Simulation summary

[HSE06@PBE] MgZn4O5 [Cm], +1% biaxial strain in the (100) plane, other dimensions held: theoretical band gap = 2.85 eV; vs observed: Zn0.8Mg0.2O (alloy, wurtzite, P63mc): optical gap 3.75 eV (film, 300 K, nominal composition, Mg fraction 0.1725 by EDX, Tauc plot of absorption)
[MS2] NbO₁₀Ta₂V [Amm2], 15 GPa: theoretical band gap = 2.09 eV
[r2SCAN] TiRuIr2Si8 [P2/m], at 4 GPa: volume = 15.1 Å³/atom
[PBE] Al₃Ni [Pm3̄m]: volume = 14.2 Å³/atom
[MACE-MPA-0 (machine-learned potential)] wurtzite Si₀.₅Ge₀.₅: lowest optical phonon at the zone centre (negative if imaginary) = 91.37 cm⁻¹
[PBEsol] Cl₆IrRu, isolated sheet, +1% uniaxial strain along the shortest lattice vector: work function = 5.82 eV
[PBE] Al₃NiRu₂ [Pmmm], +0.75% strain applied along the [100] axis: density of states within about 0.4 eV of the Fermi level = 0.366 states/eV per atom, energy relative to the unstrained cell = 0.565 meV/atom, uniaxial stress, positive in tension = 1.793 GPa
[rev-vdW-DF2] β-OPb [Pbcm]: volume = 19.6 Å³/atom; vs observed: volume 19.30 Å³/atom (diffraction)
[PBEsol] ordered Ge₁.₅Si₁.₅N₄ [C2]: shortest distance from Si to its first shell of neighbours = 1.733 Å, longest distance from Si to its first shell of neighbours = 1.761 Å
[RPBE] N₃NbTaV [P6̄m2], P6̄m2-type order, 0% pairs of dissimilar atoms: density of states within about 0.4 eV of the Fermi level = 0.159 states/eV per atom
[optB88-vdW] antiperovskite La3InN [Pm-3m]: density of states within about 0.2 eV of the Fermi level = 0.482 states/eV per atom
[PBEsol] Hf₄Zn₃ [P6/mmm]: formation energy = -0.19 eV/atom